Calculated properties

Crystal & Symmetry & Case & Functional & Remark & Result & experiment \\
\hline
W2MoGeSi5 & Fmm2 & (010) surface, 6.8 Å film & DFT (LDA) & - & electron work function 4.57 eV & - \\
ordered Sn₀.₂₅Si₀.₇₅O₂ & Cmmm, No. 65 & - & DFT (LDA) & - & unit-cell edge length a 5.995 angstrom; unit-cell edge length b 6.171 angstrom; unit-cell parameter c 5.648 angstrom & - \\
Hg4Se3Te & P3m1 & Ag substituting for Hg (site 1 of 4), 1 in 16 & PBEsol0 & - & computed energy gap between occupied and unoccupied states 0.000 eV & - \\
gallium aluminum arsenide GaAl₅As₆ & Pmm2, No. 25 & - & RPBE & - & atomic volume 24.2 Å³/atom & - \\
Fe-Co-Ni compound FeCoNi₂ & P4mm, No. 99 & - & MEAM (force field) & - & B0 192 GPa & - \\
LiAlPI & R3m, No. 160 & (112̄0) slab, 6.3 Å film & WC & doubtful: the cells may differ in a second way, such as a distortion that only some of them made, so their differences needn't come from the stated change & conduction band minimum below the vacuum level 3.45 eV & - \\
ordered W₀.₅Mo₀.₅Te₂ & C2/m, No. 12 & atomically thin sheet, 1 layer & SCAN & - & IP 4.87 eV & - \\
θ-alumina & C2/m, No. 12 & (001) slab, 21.9 Å film & DFT-PBEsol & - & IP 6.62 eV & - \\
ordered Sc₀.₆₂₅Al₀.₃₇₅N & Cmm2, No. 35 & - & PET-MAD-S 1.6+D3(BJ) (machine-learned potential) & - & B0 220 GPa & - \\
K2PtC2 & P-3m1 & (11-20) surface, 10.4 Å film & DFT-PBE & - & surface formation energy 0.33 J/m^2 & - \\
Ge₃C & P2/m, No. 10 & - & DFT-PBE & - & electronic density of states near the Fermi level (within about 0.4 eV) 0.186 states/eV per atom & - \\
InAl₂P₂As & P3m1, No. 156 & neutral phosphorus vacancy (next to 3 Al and 1 In), 24-atom cell & DFT-PBEsol & doubtful: the moment doesn't fit the electron count, so bands are partly filled on this k-mesh & total spin magnetic moment of the cell 0.776 μ_B; maximum atom-resolved spin moment 0.040 μ_B & - \\
LaTaO₄ (lanthanum tantalate) & C2/m, No. 12 & (001) slab, 14.2 Å film & DFT-PBE & - & IP 5.87 eV & - \\
Pb₂SnO₄ (lead-tin yellow type I) & P4₂/mbc, No. 135 & bismuth substitutional on tin, 1 in 4 & DFT-HSE06 & - & computed widest band gap in the vicinity of the Fermi level 1.917 eV; computed energy gap between occupied and unoccupied states 0.000 eV & - \\
indium gallium phosphide InGa₅P₆ & P3m1, No. 156 & - & HSE06@PBE & - & computed widest band gap in the vicinity of the Fermi level 1.596 eV; computed energy gap between occupied and unoccupied states 1.596 eV & - \\
Pt-In-Sn compound Pt₂In₃Sn & R3m, No. 160 & silver substitutional on indium (site 1 of 3), 8.33% Ag & DFT (LDA) & doubtful: the k-mesh, or the interpolation on it, may be too coarse & electronic density of states near the Fermi level (within about 0.4 eV) 0.412 states/eV per atom & - \\
RhCo & P63/mmc & - & PET-OMat-S (machine-learned potential) & - & atomic volume 12.7 Å³/atom & - \\
ordered MgSn₀.₇₅Si₀.₂₅N₂ & P3m1, No. 156 & - & HSE06+D3(BJ)-ATM & doubtful: it includes the strain energy of another functional's geometry & mixing enthalpy with respect to P3m1 MgSiN₂ and P3m1 MgSnN₂ -7.030 meV/atom & - \\
α-quartz silica & P3₁21, No. 152 & (0001) slab, 9.1 Å film & DFT-r2SCAN & - & IP 8.70 eV & SiO2 (amorphous): ionisation energy = 9.4 eV \\
tellurium-I & - & neutral interstitial lithium, 27-atom cell & PBE+D4 & - & computed energy gap between occupied and unoccupied states 0.000 eV & - \\
GeP (germanium phosphide) & - & neutral phosphorus vacancy (site 3 of 3) in a sheet, 36-atom cell & DFT-PBE & - & thickness excluding van der Waals radii 5.037 angstrom; mean outward displacement of first-shell atoms from the defect site -0.153 angstrom; maximum host-atom displacement 0.302 angstrom & - \\
rutile-type cobalt(II) fluoride & - & neutral cobalt vacancy, under -1.6% of biaxial strain in the (001) plane, 24-atom cell & DFT-PBEsol & - & mean outward displacement of first-shell atoms from the defect site 0.216 angstrom; maximum host-atom displacement 0.256 angstrom & - \\
Ti5Si3C & P63/mcm & neutral C-on-Si antisite, 36-atom cell, from the pure elements & DFT-PBE & doubtful: it includes the strain energy of another functional's geometry & formation energy E_f 1.84 eV & - \\
Ba2ZrTiO6 & Fm-3m & Hf substituting for Ti, 1 in 4 & LAK & - & computed widest band gap in the vicinity of the Fermi level 3.031 eV; computed energy gap between occupied and unoccupied states 3.031 eV & undoped Ba2ZrTiO6 (alloy, Pm-3m): band gap = 3.3 eV (diffuse reflectance) \\
Ti-Nb-Ru compound TiNbRu₂ & Fm3̄m, No. 225 & - & DFT-PBE & - & unit-cell edge length a 6.260 angstrom & - \\
w-aluminum nitride & - & neutral interstitial lithium, 36-atom cell, Al-rich & DFT-PBEsol & - & formation energy E_f 3.84 eV & - \\
ordered Mg₀.₂Cd₀.₈S₀.₂Se₀.₈ & Imm2, No. 44 & - & DFT-PBEsol & - & harmonic mean of the directional hole effective masses 0.238 m0; Voigt–Reuss–Hill shear modulus 15.57 GPa; polycrystalline Young's modulus (Hill) 42.56 GPa & - \\
W2Mo2S5Se3 & Cm & sheet, 2 layers & DFT (LDA) & doubtful & conduction band minimum below the vacuum level 4.10 eV & - \\
PrHg2 & P6/mmm & - & DFT-PBEsol & not the ground state & electronic density of states near the Fermi level (within about 0.2 eV) 3.436 states/eV per atom; mean carrier speed at the Fermi energy 0.877 10⁵ m/s; degree of spin polarisation around EF 88.64 %; maximum atom-resolved spin moment 2.745 μ_B & - \\
ordered W₀.₅Mo₀.₅C & Pmm2, No. 25 & boron substitutional on carbon (next to 4 Mo and 2 W), 25% B & DFT-PBEsol & - & electronic density of states near the Fermi level (within about 0.4 eV) 0.353 states/eV per atom & - \\
ordered Na₀.₇₅Li₀.₂₅H & Pm3̄m, No. 221 & - & DFT-r2SCAN & - & formation enthalpy -0.29 eV/atom & - \\
In₂GaP₂As & P3m1, No. 156 & (112̄0) slab, 4.1 Å film & DFT (LDA) & - & conduction band minimum below the vacuum level 3.78 eV & - \\